Computed values

## HgGeSe2(1 0 0) slab in Pmn2_1, 7.8 Å thin film
PBEsol results
remark: doubtful
theoretical bandgap: 0.43 eV

## WSSe in P-3m1
PBE0@PBE results
theoretical bandgap: 1.96 eV
measured: WSSe (P3m1): optical gap 1.89 eV (film, 1 layer, 4 K, reflectance contrast and photoluminescence)

## W2MoS3Se3 in Cm, atomically thin sheet, layer count 2
HSE06@PBE results
theoretical bandgap: 1.73 eV

## BeAgGaS3 in P-1
HSE06@PBE results
theoretical bandgap: 3.12 eV